When CsInCl3 (I4/m) is measured, the optical gap is 2.9 eV (charge-ordered distorted double perovskite, 300 K, optical absorbance in diamond anvil cell). an optimally tuned hybrid with spin-orbit coupling gives CsInCl3 (space group I4/m) (on the r2SCAN+rVV10 structure) a theoretical minimum vertical gap between the valence and conduction bands of 3.79 eV.

r2SCAN+D3 gives AgVO2(IO3)2 (space group Pccn) a theoretical energy gap of 1.48 eV.

HSE06, corrected for spin-orbit coupling gives ZnSb2O6 (space group P42/mnm) an E_f of -1.44 eV/atom.

LDA gives honeycomb Li2IrO3 an E_f of -1.66 eV/atom.

Experiment gives RuGe (P213) a = 4.846 Å (FeSi type, x-ray diffraction). LAK gives FeSi-type RuGe a lattice constant a of 4.911 angstrom.

HSE06+D3 predicts that spinel CdCr2Se4 (remark: D3 may have made this false) has a G_iso of 28.4 GPa, an orientation-averaged Young's modulus of 76.3 GPa, an isotropic Poisson's ratio of 0.346, an elastic stiffness c11 of 106 GPa, an elastic stiffness c12 of 71.1 GPa and an elastic stiffness c13 of 71.1 GPa.

Experimentally, Cs3Bi2I6Cl3 (P-3m1) has a band gap of 2.07 eV. CAM-B3LYP predicts that Cs3Bi2I6Cl3 (space group P-3m1) (on the r2SCAN+rVV10 structure) has a theoretical energy gap of 5.08 eV.

HISS gives RbPSe6 (space group Pca21) (on the r2SCAN+rVV10 structure) a theoretical minimum vertical gap between the valence and conduction bands of 3.04 eV.

revPBE gives CrB-type ZrPt a lattice constant a of 3.463 angstrom, a b lattice parameter of 10.463 angstrom and a length of lattice vector c of 4.330 angstrom.

Experimentally, CrBr3 (R-3) has an ordered moment of 2.83 μB (rhombohedral BiI3 type, for Cr, polarized neutron diffraction). PBE0 gives rhombohedral CrBr3 a site-resolved spin magnetic moment of Cr of 2.92 Bohr magnetons.

LAK predicts that Ti3SiC2 (space group P63/mmc) has a magnetization M of 0.00 μB per atom.

When Fe3Pt (Pm-3m) is measured, the ordered moment is 2.7 μB (Cu3Au type, for Fe, 4.2 K, atomically ordered) and the ordered moment is 0.5 μB (ordered fcc, for Pt). BEEF-vdW gives L12 Fe3Pt (space group Pm-3m) a site-resolved spin magnetic moment of Fe of 2.86 Bohr magnetons and a site-resolved spin magnetic moment of Pt of 0.41 Bohr magnetons.